Simulation summary

According to LDA, rhombohedral Ba$_2$Pt$_3$O$_8$ (R$\bar{3}$m, #166) has a bulk modulus K of 128 GPa. At the PBE level, the (11$\bar{2}$0) surface plane of rhombohedral CdSnSb$_2$ (R3m, #160) (t$_{film}$ = 6.9 Å) (remark: doubtful: it includes the strain energy of another functional's geometry) shows an E$_{surf}$ of 0.33 J/m². At the WC level, the (11-20) surface of LiCuClBr (P3m1) (7.8 Å film) (remark: doubtful: it includes the strain energy of another functional's geometry) shows an E$_{surf}$ of 0.16 J/m². According to LDA, the (100) surface plane of rutile titanium dioxide (P4$_2$/mnm, #136) (t$_{film}$ = 6.9 Å) has a calculated band gap E$_g$ of 2.15 eV. In the lab, bulk TiO2 (rutile, P42/mnm) shows a band gap of 3.03 eV (bulk). At the PBEsol level, monoclinic InGaScAlO$_6$ (Cm, #8) shows a calculated density of 5.160 g/cm3, an average nearest-neighbor distance of 1.919 Å, a unit-cell parameter a of 11.80 Å, a unit-cell parameter b of 3.105 Å, a c lattice constant of 6.467 Å and a β (conventional cell) of 106.8 deg. According to r2SCAN, a neutral Pt monovacancy in tetragonal BaPtSi$_3$ (I4mm, #107) (calculated in a cell of 25 atoms) has an avg. 1NN radial relaxation around the defect (+ outward, − inward) of 0.225 Å and a maximum host-atom displacement of 0.384 Å. According to PBE+D3(BJ), monoclinic silver tetrachloroaluminate (C2/m, #12) has an orientationally averaged effective hole mass (harmonic average) of 2.998 m₀. At the PBE+D3(BJ) level, a nanosheet of monoclinic In$_5$GaTe$_2$Se$_4$ (Cm, #8) (1 monolayer) (remark: doubtful) shows an ionization potential of 5.55 eV. According to HSE06, the (010) surface plane of monoclinic Ga$_3$AlN$_3$P (Cm, #8) (t$_{film}$ = 5.0 Å) has a calculated band gap E$_g$ of 2.38 eV. At the PBEsol level, the (10$\bar{1}$0) surface plane of rhombohedral RhCo (R$\bar{3}$m, #166) (t$_{film}$ = 3.8 Å) shows a magnetic moment of 1.30 Bohr magnetons per atom. At the PBEsol level, the (010) surface plane of orthorhombic zirconium cobalt hydride (Cmcm, #63) (t$_{film}$ = 10.3 Å) shows an E$_{surf}$ of 2.56 J/m². According to HSE06@PBE, monoclinic LaTaO4 (P21/c) has a calculated largest gap near E$_F$ of 5.333 eV and a calculated HOMO-LUMO gap of 5.333 eV. According to PBEsol, a neutral V vacancy in V2AlC MAX phase (P63/mmc) (32-atom cell) has a mean density of states in a window of roughly ±0.4 eV centred on E$_F$ of 0.551 states/eV per atom. According to MS2, a neutral Sn antisite on the Pt site in NiAs-type PtSn (P6$_3$/mmc, #194) (calculated in a cell of 32 atoms) has a mean density of states in a window of roughly ±0.4 eV centred on E$_F$ of 0.403 states/eV per atom. According to PBE, Ga substituting for Fe in Ni3Fe (I4/mmm) (1 in 8) has a substitutional energy of -0.61 eV. At the PBEsol level, a nanosheet of gallium(II) sulfide shows a conduction band minimum below the vacuum level of 3.76 eV. According to optB88-vdW, a nanosheet of monoclinic HfZrS$_4$ (C2/m, #12) (3L) has a conduction band minimum below the vacuum level of 5.69 eV. According to PBE, the (100) surface plane of monoclinic hafnium titanate (P2$_1$, #4) (t$_{film}$ = 9.9 Å) has an average nearest-neighbor distance of 1.949 Å, an extent of the slab's atomic coordinates along the surface normal of 9.173 Å and a smallest interatomic separation of 1.786 Å. According to PBE, a nanosheet of 6H-cadmium iodide (P$\bar{3}$m1, #164) (4L) has a calculated minimum vertical band gap of 2.356 eV. Experiment gives CdI2 (P63mc) a smallest direct gap of 3.8 eV (at an unstated temperature, by optical reflectivity, on a single crystal). At the PBEsol level, a neutral Si vacancy (next to 2 Mo, 5 Si and 3 W) in WMoSi4 (C2/m) (36-atom cell, from the pure elements) shows an energy of formation of 3.05 eV. At the r2SCAN level, the (001) surface plane of NaCl-type indium phosphide (t$_{film}$ = 10.9 Å) shows an E$_{surf}$ of 0.42 J/m². In the lab, InP (F-43m) shows a surface energy of 0.86 J/m² ((110) face, fracture surface energy). At the PBEsol level, a substitutional Al impurity at the Sn site (6-fold site) in trigonal Pd$_2$AuSn$_2$ (P3m1, #156) (1 of 12 replaced) shows a substitutional energy of -0.67 eV. According to revTPSS, a neutral S antisite on the Mo site (site 1 of 2) in orthorhombic NbWMo$_2$S$_8$ (Pmm2, #25) (calculated in a cell of 24 atoms) has a mean density of states in a window of roughly ±0.4 eV centred on E$_F$ of 0.375 states/eV per atom. At the PBEsol level, Cu substituting for Ni in CoNiGeSi (Pmm2) (25% Cu) (remark: doubtful: the average over energy may be far from the value at the Fermi level itself, and can even change the other way) shows a mean density of states in a window of roughly ±0.4 eV centred on E$_F$ of 0.485 states/eV per atom.